We ran r2SCAN on rock salt SnSe in #225 and found that its mean atomic volume is 27.2 Å³ per atom. Experiment gives SnSe (Fm-3m) a volume of 27.27 Å³/atom (diffraction).

When ZrSiO₄ in #44 is calculated with rigid-ion Morse (force field), the mean atomic volume is 25.1 Å³ per atom. Measurements on ZrSiO4 (I41/amd) find a volume of 10.99 Å³/atom (diffraction).

When Mo₂SeS₃ in #156 (+0.8% (0001) biaxial strain) is calculated with rev-vdW-DF2, the mean atomic volume is 18.7 Å³ per atom.

When SiGe in #186 is calculated with PET-OMat-S (machine-learned potential), the mean atomic volume is 22.0 Å³ per atom.

When Ba₂ZrTiO₆ in #225 (+3% (001) biaxial strain) is calculated with PBEsol, the mean atomic volume is 14.2 Å³ per atom.

When α-SnO (initial structure: Cmce, variant 2) is calculated with r2SCAN+rVV10, the mean atomic volume is 17.2 Å³ per atom. Measurements on SnO (P4/nmm) find a volume of 17.48 Å³/atom (diffraction).

When AgCu₅Sn₂ in #25 (-1.6% (001) biaxial strain) is calculated with PBEsol, the mean atomic volume is 14.5 Å³ per atom.

We ran r2SCAN on HfTi₂Si₃ in #65 (at a pressure of 12 GPa) and found that its mean atomic volume is 14.2 Å³ per atom.

When NbW₂IrO₈ in #65 is calculated with PBE, the mean atomic volume is 11.5 Å³ per atom.

When monoclinic TiO is calculated with GFN1-xTB (tight binding) (remark: doubtful: it relaxed to a cell whose proportions differ from the given one's by over 8%), the mean atomic volume is 10.8 Å³ per atom. In experiments on it, the volume is 10.80 Å³/atom (diffraction).

We ran PBEsol on β-tin Si (+2.4% uniaxial strain parallel to [110]) and found that its mean atomic volume is 15.2 Å³ per atom. As measured, unstrained Si (Fd-3m) has a volume of 20.02 Å³/atom (diffraction).

We ran PBE+D3(BJ) on HfCl4 in P2/c and found that its mean atomic volume is 27.0 Å³ per atom. Experimentally, HfCl4 (P2/c) has a volume of 27.35 Å³/atom (diffraction).